According to PET-MAD-S 1.6 (machine-learned potential), Cd3HgSe3Te (space group Cm) has a V/N of 30.6 A^3/atom.
At the DFT-r2SCAN level, BaAg2AlS4 (space group I222, orthorhombic) (remark: doubtful) shows an electron-phonon resistivity at 300 K of 238.8 uOhm cm.
At the DFT-r2SCAN level, Ti2ZrRh (space group P4/mmm, tetragonal) shows a theoretical density of 6.993 g/cm³, a mean nearest-neighbor separation of 2.758 Å, an a-axis length of 3.124 Å, a unit-cell edge length c of 7.051 Å and an average nearest-neighbor distance at the 13-coordinate Ti site of 2.939 Å.
According to PET-MAD-S 1.6+D3(BJ) (machine-learned potential), Al2BP2As (space group P3m1, trigonal) (-0.5% (10-10) biaxial strain) has a V/N of 18.0 A^3/atom.
According to BEEF-vdW, Ba2Ga4TeSe7 (space group Pm, monoclinic) has a formation energy of -1.08 eV/atom.
According to SG4, aluminum tantalate (space group Cmmm, orthorhombic) has a calculated smallest direct gap of 1.845 eV.
At the LDA (VWN) level, GeSbSe3 (space group R-3, rhombohedral) shows a calculated E_g of 0.00 eV.
According to DFT-HSE06, LiCuInAlTeS3 (space group P1) has a calculated E_g of 2.49 eV.
At the DFT-PBEsol level, Al3PAsSb (space group P3m1) shows a V/N of 24.0 A^3/atom.
According to PET-OMat-S (machine-learned potential), ε-iron (strained +1.5% in shear between [0001] and [1-100]) has a lowest zone-center optical phonon frequency (negative if imaginary) of 250.6 cm-1.
According to DFT-r2SCAN, Ti2B (space group R-3m, rhombohedral) has a formation energy of -0.32 eV/atom.
At the DFT-PBEsol level, Mo3IrPt2 (space group P4/mmm, tetragonal) shows a density of states within about 0.2 eV of the Fermi energy of 0.811 states/eV per atom, an unscreened plasma energy averaged over polarisation directions of 6.021 eV, an ω_p (basal plane) of 6.673 eV, a bare c-axis plasma frequency ω_p,c of 4.438 eV, a ⟨ρλ⟩ (orientational average) of 8.312 10⁻¹⁶ Ω m² and a resistivity–mean free path product in the basal plane of 6.556 10⁻¹⁶ Ω m².
According to DD-r2SCANH, CaY2SnO6 (space group R3, rhombohedral) has a calculated E_g of 6.54 eV.
As measured, Mg3NSb (Pm-3m) has a smallest direct gap of 1.3 eV (film, 295 K, optical absorption onset). At the MVS level, Mg3NSb (space group Pm-3m, cubic) (lattice fixed to that of Mg3NBi) shows a calculated E_g of 1.58 eV.
At the TM level, Al3BP4 (space group P-4m2, tetragonal) shows a formation energy of -0.31 eV/atom.
According to DFT-HSE06, CuAl3P2Se2 (space group P-4m2, tetragonal) (-1% (001) biaxial strain) has a calculated E_g of 1.95 eV.